Calculated properties

Within DFT-r2SCAN, the (-111) surface of Ti7W(CO3)16 (P-1) is found to have a surface energy of 0.51 J/m2.

Within DFT-r2SCAN, Pt4Ag (I4/m) is found to have a magnetic moment of 0.00 μB/atom.

Within DFT-r2SCAN, YRa5O6 (C2/m) is found to have a magnetic moment of 0.00 μB/atom.

Within DFT-r2SCAN, the (100) face of Ga3Li2SbO8 (P4332) is found to have a surface energy of 1.21 J/m2.

AlBa2Ge2 (Immm) was studied in DFT-r2SCAN, where its shear modulus equals 20 GPa and its Young's modulus equals 50 GPa.

Within r2SCAN+rVV10, LuAsSe (Pnma) is found to have a formation energy of -1.57 eV/atom.

ZnO was studied in r2SCAN+U, where its volume equals 11.8 Å³/atom. Measurements on it find a volume of 11.90 Å³/atom (293 K, diffraction).

Within r2SCAN with spin-orbit coupling, BeMgTe2 (I-42d) is found to have a band gap with spin-orbit coupling in r2SCAN of 2.28 eV.

Y3SnN2 (P63/mmc) was studied in r2SCAN+rVV10, where its bulk modulus equals 119 GPa.

Within DFT-r2SCAN, the (211) face of VIr3Cs12F28 (Immm) (remark: may be polar) is found to have a surface energy of 0.24 J/m2.

Within DFT-PBEsol, HfTa5Mo6 (Immm) is found to have a magnetic moment of 0.00 μB/atom.

The (001) face of MoScGe (I4/mmm) (slab: large) was studied in DFT-r2SCAN, where its adsorption energy of H2O by r2SCAN equals -0.83 eV, its adsorption energy of NH3 by r2SCAN equals -0.95 eV and its adsorption energy of H2O less that of NH3 by r2SCAN equals 0.126 eV.